Computed values

Within hybrid DFT (HSE06), fluorite-type lead fluoride is found to have a calculated energy band gap of 5.7 eV. In experiments on it, the band gap is 5.0 eV (cubic).
Li₂BaSnS₄ (space group I4̄2m) was studied in hybrid DFT (HSE06), where its calculated energy band gap equals 3.6 eV. Measurements on it find a band gap of 3.07 eV (tetragonal).
Within DFT-PBEsol, BaAl₂O(BO₃)₂ (space group R32) is found to have a calculated energy band gap of 4.7 eV. In the lab, it shows an optical gap of 6.19 eV.
Cs3RbKI5 (space group R3m) was studied in G0W0 with spin-orbit coupling, where its calculated energy band gap equals 6.1 eV.